| Compound | Space group | System | Method | Remark | Result | measured |
|---|---|---|---|---|---|---|
| HfSSe | - | sheet, isotropic in-plane strain of +2.25% | DFT (LDA) | doubtful | ionization potential 5.96 eV | - |
| SnGe2Se2Te | P3m1 | - | DFT-r2SCAN | doubtful: it includes the strain energy of another functional's geometry | energy of formation -0.18 eV per atom | - |
| BiZr$_{3}$N | Cmcm | - | DFT-PBEsol | - | density of states within about 0.2 eV of the Fermi level 0.651 states/eV per atom | - |
| Si$_{3}$Ge$_{5}$ | Cm | - | PET-OMat-S (machine-learned potential) | - | volume 22.4 Å³ per atom | - |
| Cd4SiS6 | Cc | +5.4% shear strain between [010] and [100] | DFT-PBEsol | - | mean distance to the nearest neighbour 2.338 Å; shortest distance from S to its first shell of neighbours 2.111 Å; longest distance from S to its first shell of neighbours 2.545 Å | - |
| Heusler Co$_{2}$FeGe | Fm-3m | - | DFT-PBEsol | - | mean Fermi velocity 2.471 10⁵ m/s; largest spin moment on one atom 2.711 μB | - |
| MnV | Pm-3m | (001) in-plane biaxial strain of -1% | PET-OMat-S (machine-learned potential) | - | volume 11.7 Å³ per atom | unstrained MnV (Pm-3m): volume = 12.19 Å³/atom (diffraction) |
| MgZn3O4 | Cm | +1% uniaxial strain along [001] | HSE06@PBE | - | calculated band gap 3.11 eV | Mg0.25Zn0.75O (alloy, wurtzite, P63mc): band gap = 3.8 eV (film, 300 K, optical absorption) |
| PbZrTe$_{4}$ | Cmc2$_{1}$ | - | optB88-vdW | - | density of states within about 0.4 eV of the Fermi level 0.188 states/eV per atom | - |
| Pb$_{3}$Si | R3m | - | PET-MAD-S 1.6 (machine-learned potential) | - | elastic constant C44 13.31 GPa; Poisson's ratio (Hill average) 0.342; longitudinal speed of sound in a polycrystal 2.733 km/s; transverse speed of sound in a polycrystal 1.339 km/s; elastic Debye temperature 135.9 K | - |
| barium bromide | P-62m | fixed BaCl$_{2}$ cell | PET-OMAD-S (machine-learned potential) | - | shear modulus (Hill average) 19.75 GPa; Young's modulus (Hill average) 53.44 GPa; elastic constant C11 87.00 GPa; elastic constant C12 50.23 GPa; elastic constant C13 50.01 GPa; elastic constant C33 73.06 GPa | - |
| SiGeN$_{2}$O | P2$_{1}$ | - | GLLB-SC | - | mean electron mass 0.44 electron masses | - |
| AlBiPAs | P3m1 | fixed InAlPAs cell | MACE-MPA-0 (machine-learned potential) | - | lowest optical phonon at the zone centre (negative if imaginary) -44.47 cm⁻¹ | - |
| GeSi3 | P2/m | +1.6% biaxial strain in the (001) plane | DFT-r2SCAN | - | volume 21.2 Å³ per atom | - |
| PdPtSi$_{2}$ | Pmn2$_{1}$ | - | DFT-PBEsol | - | lattice constant a 3.539 Å; lattice constant b 5.553 Å; lattice constant c 5.993 Å; density 10.09 g/cm³; mean distance to the nearest neighbour 2.425 Å; shortest distance from Pd to its first shell of neighbours 2.416 Å | - |
| SiHfO$_{4}$ | P4/nbm | - | DFT-PBEsol | - | volume 9.5 Å³ per atom | SiHfO4 (I41/amd): volume = 10.73 Å³/atom (diffraction) |
| Cu$_{7}$Ag$_{2}$NiPt$_{2}$ | Pmmm | - | SevenNet-0 (machine-learned potential) | - | energy of formation -0.01 eV per atom | - |
| 27R-silicon carbide | - | - | PBE+D3 | - | energy of formation -0.26 eV per atom | SiC (3C, F-43m): formation enthalpy = -66.9 kJ/mol (300 K) |
| RuVHf$_{2}$ | P4/mmm | - | MACE-MPA-0 (machine-learned potential) | - | energy of formation -0.33 eV per atom | - |
| In$_{4}$P$_{2}$NSb | Pmm2 | - | DFT-PBE | - | density 5.323 g/cm³; mean distance to the nearest neighbour 2.494 Å; lattice constant a 4.091 Å; lattice constant b 4.198 Å; lattice constant c 11.93 Å; mean distance from the N site to its 4 nearest neighbours 2.314 Å | - |
| Cs$_{5}$Cl$_{3}$Br$_{2}$ | Cmmm | +2% [010] uniaxial strain | DFT-PBEsol | - | longest distance from Cl to its first shell of neighbours 3.642 Å; mean transverse strain -0.494 % | - |
| Bi$_{2}$TiCd | R-3m | - | PET-OMat-S (machine-learned potential) | - | energy of formation 0.08 eV per atom | - |
| lithium aluminum disulfide | P3m1 | - | DFT-HSE06 | - | calculated band gap 2.66 eV | - |
| Cu3Au-type Pt$_{3}$Ni | - | - | DFT-r2SCAN | doubtful | net moment 0.45 μB per atom | - |
| ScGa2AlN4 | Cm | - | PET-MAD-S 1.6 (machine-learned potential) | - | lowest optical phonon at the zone centre (negative if imaginary) 150.1 cm⁻¹ | - |
| Mn$_{2}$Na$_{2}$KO$_{4}$ | Cmcm | - | PBE+U | - | volume 15.9 Å³ per atom | - |
| Pb2ZnReO6 | Fm-3m | - | MS2 | - | density of states within about 0.2 eV of the Fermi level 0.379 states/eV per atom; spin polarisation near the Fermi level 53.46 %; largest spin moment on one atom 0.590 μB | - |
| SiGe | P63/mmc | - | DFT-PBE | - | bulk modulus 74 GPa | - |
| ScInAl2O6 | R3 | - | DFT-PBEsol | without LO-TO splitting | top optical phonon 684 cm⁻¹ | - |
| Fe$_{6}$Ca$_{2}$BaO$_{12}$ | P-6 | - | PBE+U | - | largest spin moment on one atom 4.260 μB | - |
| Cu$_{2}$MgO$_{3}$ | P4mm | external pressure of 3 GPa | rev-vdW-DF2 | - | volume 11.2 Å³ per atom | Cu2MgO3 (Pmmn) at ambient pressure: volume = 9.94 Å³/atom (diffraction) |
| Mn3Al | Fm-3m | - | DFT-PBEsol | not the ground state | density of states within about 0.2 eV of the Fermi level 1.453 states/eV per atom; mean Fermi velocity 1.610 10⁵ m/s; spin polarisation near the Fermi level 28.62 %; largest spin moment on one atom 0.891 μB | - |